DFT results

## rock-salt ZrC (Fm-3m)
DFT (PBEsol) results
volume per atom: 13 Å^3/atom
experiment: volume 12.98 Å³/atom (298 K, diffraction)